Calculated properties

Calculations on a neutral indium vacancy (site 2 of 2) in In$_2$GaN$_3$ (#157) (36-atom cell) with HSE12s yield a computed widest gap near the Fermi level of 0.440 eV, a net spin moment of the cell of 3 μB and a largest spin moment on one atom of 0.577 μB. Experiment gives undoped YInO3 (P63cm) a band gap of 3.8 eV (powder, diffuse reflectance edge). Calculations on Sb substituting for In in YInO3 (Pnma) (1 in 8) with HSE yield a computed widest gap near the Fermi level of 2.573 eV and a computed gap between filled and empty levels of 2.573 eV. With GW (G0W0@r2SCAN), we obtain for mercury substituting for zinc in K$_2$ZnGe$_2$O$_6$ (#20) (1 in 4) a computed widest gap near the Fermi level of 4.899 eV and a computed gap between filled and empty levels of 4.899 eV. With r2SCAN+D3(BJ)-ATM, we obtain for tin substituting for aluminum in SrAlNbO$_5$ (#15) (1 in 4) a computed widest gap near the Fermi level of 3.016 eV and a computed gap between filled and empty levels of 0.033 eV. Calculations on vanadium substituting for rhenium in SrReO$_3$ (#12) (1 in 6) with DD-r2SCANH yield a computed widest gap near the Fermi level of 2.399 eV, a computed gap between filled and empty levels of 2.399 eV, a net spin moment of the cell of 2 μB and a largest spin moment on one atom of 0.665 μB. Calculations on BeZn$_3$SeTe$_3$ (#8) with DD-r2SCANH yield a computed widest gap near the Fermi level of 2.298 eV and a computed gap between filled and empty levels of 2.298 eV. Calculations on Mg2BeCd3Te6 (P3m1) with GGA-PBEsol yield a computed widest gap near the Fermi level of 1.109 eV and a computed gap between filled and empty levels of 1.109 eV. With HSE, we obtain for silicon substituting for arsenic in GaAlAsSb (#115) (1 in 8) a computed widest gap near the Fermi level of 0.973 eV and a computed gap between filled and empty levels of 0.000 eV. Experimentally, undoped LaTaN2O (phase not stated) has an optical gap of 2.0 eV (powder, diffuse reflectance onset). Calculations on a neutral N vacancy (5-fold site) in LaTaN2O (Pmc21) (40-atom cell) with r²SCAN yield a computed widest gap near the Fermi level of 0.829 eV and a computed gap between filled and empty levels of 0.000 eV. Calculations on aluminum substituting for germanium (site 3 of 3) in Ge$_3$Si (#51) (1 in 24) with HSE yield a computed widest gap near the Fermi level of 0.765 eV and a computed gap between filled and empty levels of 0.000 eV. As measured, undoped Cs3SnPSe7 (triclinic, P-1) has a band gap of 2.09 eV. Calculations on a neutral selenium vacancy (site 4 of 7) in Cs$_3$SnPSe$_7$ (#2) (24-atom cell) with GGA-PBEsol yield a computed widest gap near the Fermi level of 1.333 eV and a computed gap between filled and empty levels of 1.333 eV. Calculations on lead substituting for indium (site 1 of 2) in YScInN$_3$ (#5) (1 in 6) with OFR2 yield a computed widest gap near the Fermi level of 0.560 eV and a computed gap between filled and empty levels of 0.000 eV. When undoped SnSe2 (P-3m1) is measured, the band gap is 1.0 eV. With MS-PBEl, we obtain for cobalt substituting for tin in CdI2-type SnSe$_2$ (1 in 9) (remark: doubtful: the moment doesn't fit the electron count, so bands are partly filled on this k-mesh) a computed widest gap near the Fermi level of 0.544 eV and a computed gap between filled and empty levels of 0.000 eV. With DFT-LDA, we obtain for CaLa$_2$Se$_4$ (#10) a computed widest gap near the Fermi level of 1.007 eV and a computed gap between filled and empty levels of 1.007 eV. Calculations on silver substituting for zinc (site 3 of 3) in Cd$_3$Zn$_3$S$_4$Te$_2$ (#156) (1 in 12) with r²SCAN (remark: doubtful: the moment doesn't fit the electron count, so bands are partly filled on this k-mesh) yield a computed widest gap near the Fermi level of 0.475 eV and a computed gap between filled and empty levels of 0.000 eV. Calculations on a neutral zinc vacancy (site 2 of 3) in CdZn$_5$S$_3$Se$_3$ (#146) (24-atom cell) with GGA-PBEsol yield a computed widest gap near the Fermi level of 1.151 eV and a computed gap between filled and empty levels of 0.000 eV.